Ba3SrAg4Te6 (space group Cm, no. 8)
functional: PET-OMAD-S (machine-learned potential)
incompressibility: 37 GPa

wurtzite BP, uniaxial [0001] strain of -2.4%
functional: DFT-r2SCAN
average volume per atom: 11.4 Å3/atom
experiment: unstrained BP (F-43m): volume 11.68 Å³/atom (diffraction)

Ta2Rh3Au (space group Pm, no. 6)
functional: DFT-HSE06
mean density of states in a window of roughly ±0.4 eV centred on EF: 0.436 states/eV per atom
E_mix (ref. TaRh2 and TaAu2, both Cmcm): -14.04 meV per atom

Cs2I5Cl (space group R-3m, no. 166)
functional: DFT-r2SCAN
hole effective mass (harmonic mean over directions): 1.954 m₀
highest phonon frequency at q = 0 for the cell used in the calculation: 167.3 cm⁻¹
E_mix (ref. CsCl3 and CsI3, both R-3m): 56.78 meV per atom

Na3LaAc2Te6 (space group C2/m, no. 12)
functional: DFT-HSE06
theoretical band gap: 2.25 eV

ZrMoGe2Si2 (space group C2/m, no. 12)
functional: DFT-PBEsol
calculated density: 6.898 g/cm3
mean distance to the closest neighbouring atom: 2.685 Å
cell parameter a: 8.989 Å
b-axis lattice constant: 3.288 Å
length of lattice vector c: 6.808 Å
angle β between the conventional lattice vectors a and c: 111.6 degrees

InSbS4 (space group P2/m, no. 10), uniaxial [010] strain of -0.5%
functional: r2SCAN+D3(BJ)
theoretical band gap: 0.56 eV

BiPTe2Br2 (space group Pm)
functional: PET-OMat-S+D3(BJ) (machine-learned potential)
average volume per atom: 30.6 Å3/atom

Mo2RuIr5Al4 (space group I4/mmm, no. 139)
functional: optB88-vdW
mean density of states in a window of roughly ±0.4 eV centred on EF: 0.325 states/eV per atom

Sn3GeSi (space group R3m)
functional: DFT (LDA)
enthalpy of formation: 0.09 eV atom⁻¹

Ba2TlTaO6 (space group Fm-3m, no. 225)
functional: DFT-r2SCAN
ε(0): 41.4

MgTi2Rh (space group P4mm, no. 99), under 6 GPa pressure
functional: DFT-HSE06
average volume per atom: 15.6 Å3/atom

CaLa (space group P-6m2, no. 187)
functional: MN15-L
mean density of states in a window of roughly ±0.2 eV centred on EF: 1.603 states/eV per atom
average vF: 2.511 10⁵ m/s

rock-salt MgTe
functional: TM
average volume per atom: 25.6 Å3/atom
experiment: MgTe (P63mc): volume 33.00 Å³/atom (diffraction)

Ra2AsI (space group R-3m, no. 166), uniaxial [11-20] strain of -2%
functional: DD-r2SCANH
theoretical band gap: 2.37 eV

ZrTiV4 (space group F-43m, no. 216)
functional: mBEEF
average volume per atom: 15.4 Å3/atom